PBE+D3(BJ) predicts that a free-standing 2D crystal of 4H-cadmium iodide (3 layers thick) has a calculated band gap of 2.25 eV. When bulk CdI2 (P63mc) is measured, the band gap is 3.47 eV (an indirect gap, at an unstated temperature, from the absorption edge).
r2SCAN+rVV10 predicts that a (100)-oriented film of titanium monosilicide (t ≈ 7 Å, outermost Ti atoms replaced with Hf) has a workfunction of 3.70 eV.
PBEsol predicts that the (010) facet of PtRu5 (Pmmn) (t_film = 6.4 Å) has an electronic density of states near the Fermi level (within about 0.2 eV) of 1.173 states/eV per atom.
HSE06 gives the (010) surface of In3PAsSb (Imm2) (10.9 Å film) a VBM depth below vacuum of 5.04 eV.
PW91 gives ordered Sn0.5Si0.5O2 (C2) a hole effective mass (harmonic mean over directions) of 1.986 m_0.
r2SCAN+rVV10 gives a free-standing 2D crystal of IPZr (P3m1) (1-layer-thick film) a hole effective mass (harmonic mean over directions) of 0.377 m_0.
LDA gives the (010) facet of m-hafnium oxide (t_film = 5.2 Å) an EA of 1.67 eV. Experimentally, HfO2 (phase not stated) has an electron affinity of 2.7 eV.
LDA (VWN) predicts that the (001) facet of B1 hafnium nitride (t_film = 13.5 Å) has an electronic density of states near the Fermi level (within about 0.2 eV) of 0.273 states/eV per atom.
LDA predicts that MgZnSe2 (P63mc) has a hole effective mass (harmonic mean over directions) of 0.306 m_0.
PBEsol gives the (11-20) facet of FeMnNi (P3m1) (t_film = 4.9 Å) (remark: doubtful) a mean NN distance of 2.280 Å, a distance between the top and bottom atomic planes of the slab of 3.489 Å and a minimum distance between any two atoms of 2.245 Å.
optB88-vdW gives the (100) facet of CoGeIrSi (P2_1) (t_film = 9.2 Å) (remark: doubtful: it includes the strain energy of another functional's geometry) an E_surf of 1.63 J/m^2.
PBE gives a Sn dopant on a P site in palladium thiophosphate (P-3m1) (1 of 4 replaced) (remark: doubtful) a net magnetic moment of the simulation cell (spin only) of 0.000 μB and a max. atomic spin moment m_s of 0.000 μB.